Nb2CaBaO6 (space group P4/mmm); r²SCAN (remark: doubtful); DOS near EF (about ±0.2 eV) 0.253 states/eV per atom
hexagonal close-packed metallic lithium, under uniaxial strain of +2% in the [11-20] direction; AM05; DOS near EF (about ±0.2 eV) 0.493 states/eV per atom; average band velocity magnitude at EF 7.613 10⁵ m/s
A15 V3Si (space group Pm-3n); r²SCAN; DOS near EF (about ±0.2 eV) 1.411 states/eV per atom; GH 42.38 GPa; Young's modulus (Voigt–Reuss–Hill average) 119.0 GPa; elastic constant C11 246.8 GPa; elastic constant C12 186.1 GPa; elastic constant C44 53.00 GPa; vs measured: Young's modulus 213 GPa (ultrasonic), C11 233.6 GPa (single crystal, 77 K, ultrasonic), C12 151 GPa (A15, single crystal, 77 K), C44 81 GPa (300 K)
Pt2Au (space group P-3m1); r²SCAN; DOS near EF (about ±0.2 eV) 1.136 states/eV per atom; average band velocity magnitude at EF 4.181 10⁵ m/s